crystal  symmetry  system  functional  remark  result  expt.
InAlO3  R3m  -  PET-OMat-S (machine-learned potential)  -  bulk modulus B 182 GPa  -
MgGa2S4  P-42m  -  DFT-HSE06  -  lowest Γ-point phonon frequency excluding acoustic modes (imaginary reported as negative) 108.9 cm⁻¹  -
Fe2RuAl3  P4/mmm  -  HSEsol  doubtful: it relaxed to a cell whose proportions differ from the given one's by over 8%  total magnetic moment per atom 0.82 μ_B/atom  -
Li5BrI4  I4/mmm  -  DFT (LDA)  doubtful  harmonic mean of the directional hole effective masses 0.947 mₑ  -
SbOCl  P4/nmm  -  SevenNet-0+D3(BJ) (machine-learned potential)  doubtful: it relaxed to a cell whose proportions differ from the given one's by over 8%  average volume per atom 16.9 Å³ per atom  SbOCl (P21/c): volume 22.66 Å³/atom (diffraction)
PtPbSeTe  Pmn21  -  rVV10  -  calculated bandgap energy 0.00 eV  -
Ga5Sb3Te3  Pmm2  -  PET-MAD-S 1.6 (machine-learned potential)  -  formation energy from the elements -0.31 eV atom⁻¹  -
LaMn2AlGaC  P4mm  -  MACE-MPA-0 (machine-learned potential)  -  largest normal-mode wavenumber at the simulation cell's Brillouin-zone center 511.7 cm⁻¹; mixing enthalpy with respect to P4/mmm LaMn2Al2C and P4/mmm LaMn2Ga2C -2.404 meV per atom  -
Cd2Hg2SeTe3  R3m  -  DFT (LDA)  without LO-TO splitting  highest phonon wavenumber at q = 0 (without LO–TO splitting) 188 cm⁻¹  -
LaRuGe  P63/mmc  -  MS1  doubtful: it includes the strain energy of another functional's geometry  formation energy from the elements -0.57 eV atom⁻¹  -
LaCu4Ag2  I4/mmm  -  DFT-PBEsol  -  calculated bandgap energy 0.00 eV  -
TaCoRh  C2/m  -1.5% biaxial strain parallel to (001)  PET-OMat-S (machine-learned potential)  -  average volume per atom 13.8 Å³ per atom  -